Compound  Symmetry  Case  expt.  Method  Remark  Result
ordered RbNa$_{2}$As$_{0.5}$P$_{0.5}$  Pmm2  -  -  DFT (LDA)  doubtful: it includes the strain energy of another functional's geometry  E$_{f}$ -0.4 eV per atom
WMo$_{2}$S$_{6}$  Cm  two-dimensional crystal, 1 layer  -  r2SCAN+D3(BJ)  -  cleaving energy 0.4 J/m²
ScSbSe$_{2}$Te  Cm  two-dimensional crystal, 1 layer  -  DFT (LDA)  doubtful: it includes the strain energy of another functional's geometry  E$_{f}$ -0.8 eV per atom
half-Heusler ScRhTe  -  -  -  DFT-HSE06  -  V/N 20 Å³/atom
ordered BaAg$_{2}$SnSe$_{0.5}$S$_{2.5}$Te  P1  -  -  DFT-PBEsol  -  ρ$_{calc}$ 5.569 g/cm³; average nearest-neighbor distance ⟨d$_{NN}$⟩ 2.572 Å; a 7.045 Å; length of lattice vector b 7.367 Å; unit-cell edge length c 8.289 Å; mean nearest-neighbour (NN) distance of selenium for a coordination number of 2 2.534 Å
Co$_{2}$PtNi$_{2}$  -  (001)-oriented slab, about 8 Å thick ({110} on the underlying tetragonal axes), with Fe for the outermost Co  -  DFT-PBEsol  -  net magnetic moment μ 1.3 μB/atom
ordered In$_{0.5}$Al$_{0.5}$As$_{0.5}$Sb$_{0.5}$  Pmn2$_{1}$  (110) slab, 7.5 Å film  -  DFT-HSE06  -  average nearest-neighbor distance ⟨d$_{NN}$⟩ 2.527 Å; distance between the top and bottom atomic planes of the slab 5.737 Å; shortest interatomic distance d$_{min}$ 2.423 Å
Ta$_{3}$Ga$_{2}$N  P4$_{1}$32  (001) slab, 5.2 Å film  -  PET-MAD-S 1.6 (machine-learned potential)  -  surface energy γ 2.5 J/m²
Ca$_{2}$AlGeAs  P2$_{1}$/m  (010) slab, 16.9 Å film  -  DFT-HSE06  -  IP 3.9 eV
NbW$_{2}$Si$_{6}$  I4/mmm  (110) slab, 4.5 Å film  -  DFT-r2SCAN  -  work function φ 4.3 eV
HfNi$_{2}$Si$_{3}$  C2/m  neutral C interstitial ($\mathrm{C_{i}}$), 48-atom cell, from the pure elements  -  r2SCAN+rVV10  -  E$_{f}$ 2.2 eV
ordered Cd$_{0.375}$Zn$_{0.625}$S$_{0.25}$Te$_{0.75}$  Cm  neutral O interstitial ($\mathrm{O_{i}}$), 32-atom cell, from the pure elements  -  r2SCAN+D3(BJ)  -  E$_{f}$ -0.6 eV
ordered Ba$_{0.5}$Sr$_{1.5}$RhH$_{5}$  Pmm2  -  -  PET-OMat-S (machine-learned potential)  -  isotropic aggregate V$_{S}$ 2.198 km s⁻¹; Debye temperature (elastic) 297.8 K
laitakarite (Bi$_{4}$Se$_{3}$)  R$\bar{3}$m  O at the Se position (OSe) (3-fold site), 1 in 12  -  rVV10  -  calculated gap between the highest occupied and lowest unoccupied levels 0.000 eV
Co$_{2}$Ag  P$\bar{3}$m1  (10$\bar{1}$1) slab, 6.7 Å film  -  DFT-r2SCAN  -  calculated energy gap 0.0 eV
SnGeSeTe  Pm  neutral Te-on-Sn antisite, 32-atom cell  -  optB88-vdW  -  calculated gap between the highest occupied and lowest unoccupied levels 0.000 eV
CoAs2O6  P-31m  -  -  DFT-HSE06  not the ground state  V/N 10 Å³/atom
YCu$_{4}$Ga$_{8}$  C2/m  neutral Ga vacancy (VGa) (site 3 of 4), 26-atom cell, from the pure elements  -  optPBE-vdW  doubtful: it includes the strain energy of another functional's geometry  E$_{f}$ -0.5 eV
ordered HfSe$_{1.4}$Te$_{0.6}$  P3m1  Nb at the Hf position (NbHf) (site 5 of 5), 1 in 15  -  r2SCAN+D3(BJ)  doubtful: it includes the strain energy of another functional's geometry  substitution energy 2.0 eV
NbWMo$_{2}$  Immm  (100) slab, 11.1 Å film  -  HISS  doubtful: it includes the strain energy of another functional's geometry  surface energy γ 4.0 J/m²
fluorite cerium dioxide  -  (111) slab, 9.3 Å film  CeO2 (Fm-3m): ionisation energy 7.7 eV (film, (111) face, photoelectron spectroscopy)  r2SCAN+SOC  -  IP 6.5 eV
CaScHf2N4  Imma  -  -  DFT-r2SCAN  -  D(E) averaged from about 0.4 eV below to about 0.4 eV above E$_{F}$ 0.163 states/eV per atom
Na3FeF6  P21/c  Mn substituting for Fe, 1 in 4  -  DFT-HSE06  doubtful  calculated largest energy gap near the Fermi level 3.714 eV
NbAuAl  P$\bar{6}$m2  -  -  DFT-r2SCAN  -  E$_{f}$ -0.3 eV per atom